Calculated properties

MnFeIn2O6 (Pc)
functional: r²SCAN
modulus of elasticity in shear: 63 GPa
tensile modulus: 167 GPa

RbBC8 (P-6)
functional: r²SCAN+rVV10
modulus of elasticity in shear: 64 GPa
tensile modulus: 156 GPa

FeVSiO5 (C2/c)
functional: r²SCAN+U
modulus of elasticity in shear: 82 GPa
tensile modulus: 215 GPa

CrNbO4 (I4_1md)
functional: r²SCAN+U
modulus of elasticity in shear: 107 GPa
tensile modulus: 277 GPa
experimental value: CrNbO4 (alloy, P42/mnm): shear modulus = 100 GPa, Young's modulus = 253 GPa

AlN (Pa-3)
functional: r²SCAN
modulus of elasticity in shear: 129 GPa
tensile modulus: 317 GPa
experimental value: AlN (P63mc): shear modulus = 131 GPa; AlN (hexagonal, P63mc): Young's modulus = 310 GPa

Mn3Fe3Si2B (P-62m)
functional: r²SCAN
modulus of elasticity in shear: 92 GPa
tensile modulus: 231 GPa

Mg2AlNbO6 (R3)
functional: r²SCAN
modulus of elasticity in shear: 92 GPa
tensile modulus: 234 GPa

CoNi5Si3 (Pnma)
functional: r²SCAN
modulus of elasticity in shear: 83.6 GPa
tensile modulus: 222 GPa

orthorhombic BeSiN2 (Pna2_1)
functional: r²SCAN
modulus of elasticity in shear: 188 GPa
tensile modulus: 446 GPa

SrVO3 (P-3m1)
functional: r²SCAN
modulus of elasticity in shear: 79 GPa
tensile modulus: 203 GPa
experimental value: SrVO3 (Pm-3m): shear modulus = 90 GPa, Young's modulus = 224 GPa

Zr2TiC3 (P-3m1)
functional: r²SCAN
modulus of elasticity in shear: 172 GPa
tensile modulus: 416 GPa

HgNi8O9 (R-3m)
functional: r²SCAN+U
modulus of elasticity in shear: 41 GPa
tensile modulus: 115 GPa

MnAl4 (Cmcm)
functional: r²SCAN
modulus of elasticity in shear: 62 GPa
tensile modulus: 151 GPa

MnTcO3 (Pnma)
functional: r²SCAN
modulus of elasticity in shear: 82 GPa
tensile modulus: 216 GPa

InRuO4 (I4_1md)
functional: r²SCAN
modulus of elasticity in shear: 58 GPa
tensile modulus: 159 GPa

Sr2LuYAl2Ti2O12 (P1)
functional: r²SCAN
modulus of elasticity in shear: 113 GPa
tensile modulus: 285 GPa

AcMnN2 (I-42d)
functional: r²SCAN
modulus of elasticity in shear: 40 GPa
tensile modulus: 109 GPa

Cu2ZnO4 (Fd-3m)
functional: r²SCAN
modulus of elasticity in shear: 70 GPa
tensile modulus: 186 GPa

MgSiO3 (Pnma)
functional: r²SCAN
modulus of elasticity in shear: 92 GPa
tensile modulus: 226 GPa
experimental value: MgSiO3 (bridgmanite, Pnma): shear modulus = 184.2 GPa; MgSiO3 (phase not stated): Young's modulus = 90 GPa (ceramic)

Mg5Be7As8 (P-42m)
functional: r²SCAN+rVV10
modulus of elasticity in shear: 30 GPa
tensile modulus: 79 GPa

α-Fe2O3 (R-3c)
functional: r²SCAN+U+rVV10
modulus of elasticity in shear: 94 GPa
tensile modulus: 247 GPa
experimental value: shear modulus = 93 GPa (trigonal, polycrystal, 293 K), Young's modulus = 200 GPa (hematite, approximate)

InAlAs2 (Pna2_1)
functional: r²SCAN+rVV10
modulus of elasticity in shear: 35 GPa
tensile modulus: 90 GPa

Co2Ni2PdAs (Cmcm)
functional: r²SCAN
modulus of elasticity in shear: 54 GPa
tensile modulus: 149 GPa

MgGaAlSnAs4 (I-4)
functional: r²SCAN+rVV10
modulus of elasticity in shear: 33 GPa
tensile modulus: 84 GPa

V2SiO4 (Fddd)
functional: r²SCAN
modulus of elasticity in shear: 80 GPa
tensile modulus: 203 GPa

MnTiN (P4/nmm)
functional: r²SCAN
modulus of elasticity in shear: 103 GPa
tensile modulus: 250 GPa

CeMnFeB6 (Imm2)
functional: r²SCAN
modulus of elasticity in shear: 192.9 GPa
tensile modulus: 441 GPa

B34O9S28 (P3)
functional: r²SCAN+rVV10
modulus of elasticity in shear: 37 GPa
tensile modulus: 92 GPa

V3O5 (C2/c)
functional: r²SCAN+U
modulus of elasticity in shear: 63 GPa
tensile modulus: 164 GPa

Ho2Ir6B (Fm-3m)
functional: r²SCAN
modulus of elasticity in shear: 126 GPa
tensile modulus: 324 GPa

La3GdO (Pm-3m)
functional: r²SCAN+rVV10
modulus of elasticity in shear: 28.6 GPa
tensile modulus: 72 GPa

CrOs2Rh2 (R-3m)
functional: r²SCAN
modulus of elasticity in shear: 160 GPa
tensile modulus: 402 GPa